Simulation summary

α-Zn₃V₂O₈; DD-RSH-CAM; calculated largest spacing between adjacent energy levels near the Fermi level 5.871 eV; calculated gap between the highest occupied and lowest unoccupied levels 5.871 eV; vs experimental value: band gap = 2.96 eV (powder, UV-vis absorption edge with integrating sphere)